DFT results

Crystal & Symmetry & Functional & Remark & Result & experiment \\
\hline
elpasolite ScKRb$_2$F$_6$ & Fm$\bar{3}$m, no. 225 & HSE & - & magnetic moment per atom 0.0 μB/atom & - \\
CsInI4 & I41, No. 80 & GGA-PBE & - & volume 84 Å^3/atom & CsInI4 (P21/c): volume = 47.41 Å³/atom (diffraction) \\
LuIrSe3 & R-3 & r²SCAN & - & E$_f$ -1.1 eV per atom & - \\
FeLi$_3$Sb$_2$ & I$\bar{4}$2d, no. 122 & r²SCAN & - & maximum local moment m$_{max}$ 3.38 μB; net magnetization 0.00 T; energy of the lowest non-ferromagnetic order relative to the ferromagnetic state -368 meV per magnetic atom & - \\
Ru$_9$Ta$_5$Ti$_4$ & P$\bar{3}$m1, no. 164 & GGA-PBE & - & magnetic moment per atom 0.0 μB/atom & - \\
AlPt$_3$Y$_2$ & P2$_1$/m, no. 11 & the learned potential PET-MAD, at its own relaxed structure and not DFT's & - & MLIP-relaxed volume 19.76 Å^3/atom; formation energy ΔE$_f$ with structures relaxed and evaluated by a machine-learned interatomic potential -1.258 eV per atom; MLIP energy above competing phases (MLIP-relaxed structures) 58 meV/atom & - \\
L12 Pd$_3$Mn & Pm$\bar{3}$m, no. 221 & r²SCAN & - & calculated energy band gap 0.0 eV & - \\
Ti$_2$HO & P$\bar{3}$m1, no. 164 & r²SCAN & - & compression modulus 204 GPa & - \\
Rh3P & Pnma & r²SCAN & - & E$_f$ -0.5 eV per atom & - \\
FeMnCsN$_2$ & Cmme, no. 67 & r²SCAN & - & volume 16 Å^3/atom & - \\
rhombohedral KIO$_3$ & - & G0W0 with spin-orbit coupling & - & calculated energy band gap 4.4 eV & KIO3 (P1): optical gap = 4.02 eV (single crystal, 298 K, optical absorption edge) \\
Tl4BrCl3 & Im-3m & r2SCAN+rVV10 & - & crystallographic density D$_x$ 7.39 g/cm^3; E$_{compound}$ − E$_{competing}$ phases 6 meV/atom; E$_{coh}$ 3.00 eV per atom & - \\
GdCrC2 & P63/mmc, No. 194 & r²SCAN & - & volume 12 Å^3/atom & - \\
CaHI & P4/nmm, no. 129 & r²SCAN & - & magnetic moment per atom 0.0 μB/atom & - \\
CuCaSr & Pnma, no. 62 & GGA-PBE & - & volume 33 Å^3/atom & - \\
CuLi$_5$N$_2$ & P6/mmm, no. 191 & HSE & - & volume 11 Å^3/atom & - \\
Al$_3$Ga$_2$ZnBa$_3$ & P$\bar{6}$2m, no. 189 & r²SCAN & - & volume 30 Å^3/atom & - \\
NbZrSc & I4mm, no. 107 & GGA-PBEsol & - & E$_f$ 0.1 eV per atom & - \\
rhombohedral FeF$_3$ & - & r2SCAN+U & - & crystallographic density D$_x$ 3.66 g/cm^3 & density = 3.52 g/cm³ (D0_12) \\
cubic K2LiAlF6 & Fm-3m & r2SCAN+rVV10 & - & E$_f$ -3.5 eV per atom & - \\
YbCaTe$_2$ & Pnma, no. 62 & GGA-PBE & - & volume 32 Å^3/atom & - \\
Pr4Mn3GeO12 & P21 & r2SCAN+U & 4f moments left out & magnetic moment per atom 0.0 μB/atom & - \\
Al3VO6 & P-1 & r2SCAN+U & - & energy of the lowest non-ferromagnetic order relative to the ferromagnetic state -18 meV per magnetic atom & - \\
LiAgS & P42/ncm & GGA-PBEsol & - & calculated energy band gap 1.8 eV & - \\